First-principles data

CoNi4 (I4/m) was studied in BEEF-vdW (remark: doubtful: it includes the strain energy of another functional's geometry), where its ΔH_f equals 0.03 eV atom⁻¹.

Within WC, SiP₂O₇ (P6₃/m) (biaxially strained by -1% in the (0001) plane) is found to have a hole effective mass (harmonic mean over directions) of 1.826 m_e.

Within DFT-PBEsol, GaCo₂AgTe₄ (I4̄2m) (remark: not the ground state; doubtful) is found to have a ΔH_f of 0.03 eV atom⁻¹.

Within optB88-vdW, C₂₂H₁₀Cl₄N₂ (P1̄) is found to have a calculated energy gap of 1.38 eV.

CrSO₄ (C2/c) was studied in LC-ωPBE, where its magnetic moment per atom equals 0.67 μ_B/atom.

Within DFT-r2SCAN, antifluorite Mg₂Ge (Fm3̄m) (at the lattice parameters of Mg₂Si) is found to have a bulk modulus of 60 GPa. When unstrained Mg2Ge (Fm-3m) is measured, the bulk modulus is 54.6 GPa (single crystal, from measured single-crystal elastic constants).

Within DFT-HSE06, AlIn₅As₂P₄ (P1) is found to have a calculated minimum direct band gap of 1.510 eV and a hole effective mass (harmonic mean over directions) of 0.234 m_e.

Within DFT-PBEsol, In3S (Imm2) is found to have a V/N of 25.3 A^3/atom.

Ga₂ZnS₂TeSe (P1) (uniaxial strain ∥ [001]: +1.6%, transverse dimensions constant) was studied in DFT-PBEsol, where its calculated energy gap equals 1.44 eV.

Within PET-OMat-S (machine-learned potential), Cu₄Pd₈Sc₃Y (Immm) is found to have a V/N of 15.9 A^3/atom.

V₂CrS₄ (P1̄) was studied in DFT-HSE06 (remark: doubtful: it includes the strain energy of another functional's geometry), where its ΔH_f equals -1.11 eV atom⁻¹.

Within DFT-HSE06, γ′-Ni3Al (Pm-3m) (+2% biaxial strain in the (001) plane, other dimensions held) is found to have a magnetic moment per atom of 0.31 μ_B/atom. When unstrained Ni3Al (Pm-3m) is measured, the saturation moment per atom is 0.0563 μB (magnetization measurement).

Cr₃Te₂Se₂ (C2/m) (ferromagnetic (010) sheets with alternating magnetization) was studied in HSEsol, where its maximum local spin moment equals 3.561 Bohr magnetons.

Al₃InAs₃P (Amm2) was studied in DFT-HSE06, where its ΔH_f equals -0.56 eV atom⁻¹.

Within vdW-DF2, Pb₃BeS₄ (P4̄3m) is found to have a V/N of 31.0 A^3/atom.

Ge (Pm3̄n) was studied in DFT-PBEsol (remark: doubtful: the k-mesh, or the interpolation on it, may be too coarse), where its density of states within about 0.2 eV of the Fermi energy equals 0.474 states/eV per atom.

Within DFT (LDA), rock-salt LiCl (Fm3̄m) is found to have a one-third of the trace of the high-frequency dielectric tensor of 3.188, a long-wavelength index of refraction (isotropic average) of 1.785 and a linear birefringence (e-ray index minus o-ray index) of 0.000. In the lab, LiCl (Fm-3m) shows an electronic permittivity of 2.79 and a refractive index of 1.66 (rocksalt, single crystal).

Within DFT-PBEsol, Pt₂FeCr (C2/m) is found to have a calculated energy gap of 0.00 eV.

AlCuAgHf (F4̄3m) was studied in PET-OMat-S (machine-learned potential), where its ΔH_f equals -0.18 eV atom⁻¹.

PdScLiGe (P4̄3m) (biaxially strained by -1% in the (111) plane) was studied in DFT-r2SCAN, where its E(ε) − E(0) equals 1.534 meV/atom and its mean biaxial stress (tension positive) equals -1.446 GPa.

AgPdCaSi₂ (I4̄m2) was studied in DFT-PBEsol (remark: without LO-TO splitting), where its highest-frequency Γ mode without LO–TO splitting equals 421 cm⁻¹.

Within r2SCAN+D3(BJ), Sb₂Se₂Te (R3̄m) (+1% [112̄0] uniaxial strain) is found to have an E(ε) − E(0) of 0.550 meV/atom and a σ_uniaxial (tensile > 0) of 0.609 GPa.

Within DFT (LDA), FeW₂B₂ (P4/mbm) is found to have a magnetic moment per atom of 0.31 μ_B/atom.

ScCu2TaO6 (R3) was studied in DFT-PBEsol (remark: doubtful), where its bulk modulus equals 185 GPa.

Within DFT-r2SCAN, RuScZr (Pmmm) is found to have a ΔH_f of -0.46 eV atom⁻¹.

Within DFT-PBEsol, GaCuNi₂ (P4/mmm) (remark: without LO-TO splitting) is found to have a highest-frequency Γ mode without LO–TO splitting of 278 cm⁻¹.

Within DFT-r2SCAN, InBi₂S₄Cl (C2/m) is found to have a V/N of 24.2 A^3/atom.

Within HSE06+BSE, CH₇Ga₃O (P1̄) (biaxially strained by -1.2% in the (010) plane) is found to have a lowest direct exciton binding energy of 1.164 eV and a photon energy of the first optically allowed exciton resonance of 2.532 eV.

Within TPSS, AlRhRuTi (F4̄3m) (biaxially strained by +2.4% in the (110) plane) is found to have a density of states within about 0.2 eV of the Fermi energy of 0.079 states/eV per atom.

Within DFT (LDA), Tl₄C₂Te₅Se (C2) is found to have a calculated minimum direct band gap of 0.850 eV.

Within rVV10, Al₂Ir₂FeMnTi₂ (P4̄m2) is found to have a V/N of 13.7 A^3/atom.

Within DFT-r2SCAN, HfBaSb₂O₈ (P3̄m1) is found to have a median ħω of optical transitions of 8.729 eV.